crystal	symmetry	system	functional	remark	result	lab value
Zn₆S₅Se	P3m1	-2% biaxial strain in the (0001) plane	HSE06@PBE	-	computed smallest direct gap 2.690 eV	-
ZrSnS₄	Cmmm	-	DFT (PBEsol)	-	formation energy -0.87 eV per atom	-
Sn₃GeO₈	Immm	-0.75% uniaxial strain along [010]	DFT (PBE)	-	energy relative to the unstrained cell 0.726 meV/atom; uniaxial stress, positive in tension -2.345 GPa	-
moganite (SiO2)	C2/c	-1% uniaxial strain along [001]	non-SCC DFTB (tight binding)	-	energy relative to the unstrained cell 0.187 meV/atom; uniaxial stress, positive in tension -0.490 GPa	-
In₂AlN₃	P3̄m1	at 4 GPa	HSE06@PBE	-	computed smallest direct gap 2.112 eV	-
SiSBr₂	C2/m	-	DFT (PBE)	-	density of states within about 0.2 eV of the Fermi level 0.312 states/eV per atom	-
GeC₃Si₆	Cm	+2% biaxial strain in the (001) plane	DFT (PBEsol)	-	density of states within about 0.2 eV of the Fermi level 0.099 states/eV per atom; energy relative to the unstrained cell 7.445 meV/atom; mean in-plane stress, positive in tension 4.351 GPa	-
GaAlNP	P3m1	-3% biaxial strain in the (10-10) plane, other dimensions held	r2SCAN+rVV10	-	computed band gap 0.00 eV	-
AlAs	Fm3̄m	on the lattice of SnAs	DFT (PBE)	-	bulk modulus 17 GPa	unstrained AlAs (zincblende, F-43m): bulk modulus 77 GPa
La2Ag2Hf3O10	I4/mmm	on the lattice of La2Ag2Ti3O10	DFT (LDA)	-	mean electron effective mass 0.63 electron masses	-
TaNbN2	P-6m2	-1% biaxial strain in the (0001) plane	DFT (LDA)	-	computed band gap 0.00 eV	-
WMoS₄	P6̄m2	-	PET-OMAD-S+D3(BJ) (machine-learned potential)	-	volume 16.4 Å³ per atom	-
In₃GaO₆	R3	+2.4% shear strain between [0001] and [11-20]	SevenNet-0+D3(BJ) (machine-learned potential)	-	energy relative to the unstrained cell 1.209 meV/atom; shear stress 1.324 GPa	-
Cs₄ZnPAs	R3m	-	revPBE+D3(BJ)	-	hole mass (harmonic mean over directions) 1.285 m_e	-
Sn₂ZrTiO₆	P4mm	-	revTPSS	doubtful	mean electron effective mass 0.88 electron masses	-
SrLiMnAs₂	I4̄m2	-	PET-OMat-S (machine-learned potential)	-	elastic constant C44 24.07 GPa; Poisson's ratio (Hill average) 0.258; longitudinal speed of sound in a polycrystal 4.002 km/s; transverse speed of sound in a polycrystal 2.286 km/s; elastic Debye temperature 274.1 K	-
TaNbTiN₃	Amm2	-	SevenNet-0 (machine-learned potential)	-	shear modulus (Hill average) 146.0 GPa; Young's modulus (Hill average) 378.9 GPa; Poisson's ratio (Hill average) 0.298; longitudinal speed of sound in a polycrystal 7.349 km/s; transverse speed of sound in a polycrystal 3.943 km/s; elastic Debye temperature 594.5 K	TaNbTiN3 (alloy, Fm-3m): Debye temperature 673 K (calorimetric, T^3 term of low-temperature heat capacity)
AgInAsCl	I2₁2₁2₁	-	SevenNet-0+D3(BJ) (machine-learned potential)	doubtful: it relaxed to a cell whose proportions differ from the given one's by over 8%; without LO-TO splitting	highest zone-center phonon frequency 219 cm⁻¹	-
half-Heusler TiPtGe	F4̄3m	+0.5% biaxial strain in the (111) plane	hybrid DFT (HSE06)	doubtful: it includes the strain energy of another functional's geometry	energy relative to the unstrained cell 0.316 meV/atom	-
SrCdAsF	P4/nmm	-	DFT (PBEsol)	-	volume 20.5 Å³ per atom	-
WS₃	P4/ncc	-	PW91	doubtful: it includes the strain energy of another functional's geometry	formation energy -0.37 eV per atom	-
NiO	R3̄m	+3.6% shear strain between [11-20] and [1-100]	MACE-MPA-0 (machine-learned potential)	-	highest zone-centre vibration of the computed cell 468.3 cm⁻¹; energy relative to the unstrained cell 4.522 meV/atom; shear stress 4.185 GPa	-
rock-salt LiCl	Fm-3m	-1.6% uniaxial strain along [001]	DFT (PBE)	-	computed smallest direct gap 6.272 eV	unstrained LiCl (Fm-3m): band gap 9.4 eV
In2Ga2Sb3P	R3m	+1.5% uniaxial strain along [11-20]	DFT (PBE)	doubtful	energy relative to the unstrained cell 0.554 meV/atom	-
beta-LiAsSe₂	-	-	PET-MAD-S 1.6 (machine-learned potential)	-	energy relative to the C2/m structure -8.34 meV/atom	-
TaVS₅	Pm	-	DFT (PBE)	-	mean distance from the S site to its first shell of neighbours 2.383 Å	-
Sc2AlGaO6	Cm	-	MACE-MPA-0 (machine-learned potential)	-	formation energy -3.05 eV per atom	-
CuAu-ordered GaAlAs₂	-	-	GW (G0W0 from PBE)	-	computed band gap 1.35 eV	-
ferroelectric LiNbO3	R3c	-3% uniaxial strain along [1-100]	DFT (r2SCAN)	-	volume 10.4 Å³ per atom	unstrained LiNbO3 (R3c): volume 10.62 Å³/atom (300 K, diffraction)
SnSi2Ge3	P3m1	at 3 GPa	DFT (PBE)	-	computed band gap 0.00 eV	-
Ru₄GeSi₃	R3	+2.4% uniaxial strain along [0001]	DFT (r2SCAN)	-	lattice constant a 6.650 Å; lattice constant c 8.492 Å; density 8.597 g/cm³; mean distance to the nearest neighbour 2.397 Å; shortest distance from Si to its first shell of neighbours 2.383 Å; longest distance from Si to its first shell of neighbours 3.049 Å	-
Zr₄CN₃	Cmmm	+2% uniaxial strain along [001]	SCAN	-	density of states within about 0.2 eV of the Fermi level 0.281 states/eV per atom	-